Fe$_6$AgSn$_4$ in R$\bar{3}$m
functional: PET-OMat-S (machine-learned potential)
G$_{VRH}$: 18.61 GPa
VRH-averaged elastic modulus E: 52.05 GPa
second-order elastic constant C$_{11}$: 117.0 GPa
second-order elastic constant C$_{12}$: 62.48 GPa
second-order elastic constant C$_{13}$: 62.81 GPa
second-order elastic constant C$_{33}$: 169.3 GPa

Au$_2$BiSbS$_4$ in Cc
functional: DFT-PBE
V/N: 34.0 Å^3/atom

LiBiV$_4$O$_{12}$ in P$\bar{1}$, at p = 5 GPa
functional: DFT (r2SCAN)
reciprocal of the direction-averaged inverse hole effective mass: 0.894 m₀

Si$_3$Ge$_3$N$_8$ in Pm, -1.5% equibiaxial strain in (001)
functional: DFT-PBE
effective mass of electrons: 0.46 m₀

wurtzite indium(III) phosphide
functional: DFT-PBE
volumetric mass density: 4.581 g/cm3
average nearest-neighbor distance: 2.577 Å
unit cell dimension a: 4.206 Å
unit-cell edge length c: 6.901 Å
⟨d$_{NN}$⟩ (In site, 4-fold coordination): 2.580 Å
measured: InP (F-43m): density 4.79 g/cm³ (theoretical density); InP (P63mc): a = 4.142, c = 6.801 Å (nanostructure, X-ray diffraction)

gallium niobate (GaNbO$_4$) in Pmc2$_1$
functional: DFT-PBE
reciprocal of the direction-averaged inverse hole effective mass: 2.422 m₀

H$_{12}$CuGeN$_2$O$_6$ in P$\bar{1}$, in the H$_{12}$CuSnN$_2$O$_6$ lattice
functional: vdW-DF-C09
magnetization M: 0.05 Bohr magnetons per atom

CsRb in P4/mmm, -1.2% equibiaxial strain in (001)
functional: AM05
DOS near E$_F$ (about ±0.2 eV): 1.024 states/eV per atom
avg. Fermi velocity v$_F$: 4.725 10⁵ m/s

LaB6 in Pm-3m
functional: PBEsol+SOC
DOS at the Fermi level: 0.129 states/eV per atom

W$_3$MoGe$_2$Si$_6$ in C2/m, -1% equibiaxial strain in (100)
functional: DFT-PBE
V/N: 13.9 Å^3/atom

rhombohedral perovskite LAO
functional: MACE-MPA-0 (machine-learned potential)
E − E(Pm$\bar{3}$m): -7.03 meV/atom

TaMoIrCo$_5$ in Amm2
functional: DFT (r2SCAN)
remark: doubtful
theoretical band gap: 0.00 eV

Cd$_5$S$_2$Se$_2$Te in R3m
functional: DFT-PBEsol
formation energy: -0.52 eV/atom

L10 NiPt
functional: DFT-PBEsol
DOS near E$_F$ (about ±0.2 eV): 1.470 states/eV per atom
avg. Fermi velocity v$_F$: 3.172 10⁵ m/s
DOS spin polarization near E$_F$: -46.72 %
maximum local spin moment: 0.713 μB
measured: Ni0.5Pt0.5 (alloy, Fm-3m): ordered moment 0.28 μB (for Ni, magnetic diffuse neutron scattering)

ScLuAl$_2$O$_6$ in Pmma, at p = 2 GPa
functional: PET-OMAD-S (machine-learned potential)
V/N: 9.6 Å^3/atom

In$_3$GaN$_4$ in Cm
functional: PET-OMat-S (machine-learned potential)
V/N: 14.9 Å^3/atom